Simulation summary

## BiSb₃Se₃Te₃ (R3m, rhombohedral)
PBE+D3(BJ) results
formation energy: -0.23 eV/atom

## SnGe₂S₃ (P3̄m1, trigonal)
GGA-PBE results
formation energy: -0.28 eV/atom

## HfSiO₄ (C2, monoclinic)
GGA-PBE results
formation energy: -2.96 eV/atom
experiment: HfSiO4 (I41/amd): formation enthalpy -2050 kJ/mol (powder, 298 K, drop solution calorimetry)

## ZrGeSi₂O₈ (P3m1, trigonal)
GGA-PBEsol results
formation energy: -2.58 eV/atom

## Pd₅PtSi₃ (Amm2, orthorhombic)
GGA-PBE results
formation energy: -0.66 eV/atom

## Al₆PAs₃Sb₂ (P3m1, trigonal)
GGA-PBEsol results
remark: doubtful: it includes the strain energy of another functional's geometry
formation energy: -0.30 eV/atom

## Rh3Cu3In2 (R-3m)
SevenNet-l3i5 (machine-learned potential) results
formation energy: -0.08 eV/atom

## Rb₂FCl (P4/mmm, tetragonal)
MS2 results
remark: doubtful: it includes the strain energy of another functional's geometry
formation energy: -2.25 eV/atom

## In₂NP (R3m, rhombohedral)
GGA-PBEsol results
formation energy: 0.06 eV/atom

## Al₂CuPt (P4mm, tetragonal)
WC results
remark: doubtful: it includes the strain energy of another functional's geometry
formation energy: -0.56 eV/atom

## Ag₃Gd₂RbTe₅ (Cmcm, orthorhombic)
PBE+U results
formation energy: -1.07 eV/atom

## CuTa (Pm-3m)
RPBE results
formation energy: 0.22 eV/atom

## calcite-type AlBO₃
GGA-PBE results
formation energy: -2.69 eV/atom

## Sc2GaAl2Sb5 (Imm2)
LDA results
formation energy: -0.26 eV/atom

## PdCr₄Ho₉ (P6₃/mmc, hexagonal)
GGA-PBE results
formation energy: 0.09 eV/atom

## In₂AsSb (P3m1, trigonal)
SCAN results
remark: doubtful: it includes the strain energy of another functional's geometry
formation energy: -0.21 eV/atom